SevenNet-0+D3(BJ) (machine-learned potential) predicts that InGaY2N4 (No. 111) ((100) in-plane biaxial strain of -1.5%) has a volume of 15.8 Å³/atom.

r²SCAN gives LuCoGa5 (No. 123) a volume of 16.3 Å³/atom.

AM05 gives Ga4PN3 (P-43m) a volume of 13.5 Å³/atom.

DFT-LDA gives TiOCl (No. 59) ((001) in-plane biaxial strain of -3%) a volume of 14.7 Å³/atom. In experiments on unstrained TiOCl (Pmmn), the volume is 17.14 Å³/atom (diffraction).

PET-OMat-S (machine-learned potential) gives AlGa2P3O12 (No. 5) (+3% [010] uniaxial strain) a volume of 13.9 Å³/atom.

GGA-PBEsol gives Al3Ga2PAs4 (No. 160) a volume of 22.3 Å³/atom.

SevenNet-l3i5 (machine-learned potential) gives ordered Ga0.5In0.5N (No. 26) a volume of 13.8 Å³/atom.

GGA-PBE gives B20 NiSi (P213) (+3% uniaxial strain along [110]) a volume of 11.6 Å³/atom. In the lab, unstrained NiSi (Pnma) shows a volume of 12.09 Å³/atom (diffraction).

GGA-PBE predicts that Fe4Ni (No. 166) has a volume of 11.7 Å³/atom.

GGA-PBE predicts that GeHf3C3Sn (No. 160) has a volume of 18.3 Å³/atom.

MACE-MPA-0 (machine-learned potential) predicts that BiSbO4 (No. 65) has a volume of 14.7 Å³/atom. Experiment gives BiSbO4 (C2/c) a volume of 12.86 Å³/atom (293 K, diffraction).

SevenNet-l3i5 (machine-learned potential) gives PdNi3Si4 (No. 6) a volume of 12.9 Å³/atom.

GGA-PBE gives HfZrTi2Se8 (Amm2) a volume of 22.9 Å³/atom.

GGA-PBEsol predicts that LuPb2AsSe6 (No. 123) has a volume of 27.8 Å³/atom.

GGA-PBE gives MgCdHF3 (No. 63) (pressure: 12 GPa) a volume of 11.3 Å³/atom.

GGA-PBEsol gives ZrNbN2 (No. 74) (-0.5% [100] uniaxial strain) a volume of 11.1 Å³/atom.

GGA-PBE gives hexagonal diamond Sn (No. 194) ((11-20) in-plane biaxial strain of -3%) a volume of 35.4 Å³/atom. Experiment gives unstrained Sn (I41/amd) a volume of 27.06 Å³/atom (298 K, diffraction).

SCAN predicts that cubic AlP has a volume of 20.5 Å³/atom.

GGA-PBEsol predicts that IrRhCu6 (No. 187) ((0001) in-plane biaxial strain of +1.6%) has a volume of 12.3 Å³/atom.

GGA-PBE gives Te (No. 221) a volume of 32.7 Å³/atom. As measured, Te (P3221) has a volume of 33.77 Å³/atom (diffraction).

PET-OMat-S (machine-learned potential) gives GaVCSn (No. 156) a volume of 17.3 Å³/atom.

GGA-PBE predicts that beta-Ge3N4 (No. 176) has a volume of 12.7 Å³/atom.

MACE-MPA-0 (machine-learned potential) gives TaSbSe5 (No. 6) a volume of 38.2 Å³/atom.

SevenNet-l3i5 (machine-learned potential) predicts that Pt5InP (No. 123) has a volume of 16.2 Å³/atom.

DFT-LDA predicts that ordered Ta0.5Nb0.5N (No. 10) (pressure: 12 GPa) has a volume of 10.0 Å³/atom.

SCAN gives TiNiSi4 (No. 13) (pressure: 10 GPa) a volume of 12.2 Å³/atom.

GGA-PBE predicts that Mn6Pd7Al13 (No. 148) has a volume of 14.4 Å³/atom.

GGA-PBE predicts that SrAu2 (No. 191) ((0001) in-plane biaxial strain of -0.5%) has a volume of 26.1 Å³/atom. Experiment gives unstrained SrAu2 (Imma) a volume of 24.15 Å³/atom (diffraction).

CHGNet 0.3.0 (machine-learned potential) predicts that wurtzite CuH ((10-10) in-plane biaxial strain of +1%) has a volume of 8.1 Å³/atom. In experiments on unstrained CuH (P63mc), the volume is 8.36 Å³/atom (diffraction).

GGA-PBEsol gives ThCu2Sn2 (No. 129) ((001) in-plane biaxial strain of +1%) a volume of 20.4 Å³/atom.

GGA-PBEsol predicts that Ga4Al2N3P3 (No. 156) (pressure: 3 GPa) has a volume of 15.0 Å³/atom.

DFT-LDA predicts that Sn4S2TeSe (Pm) has a volume of 25.7 Å³/atom.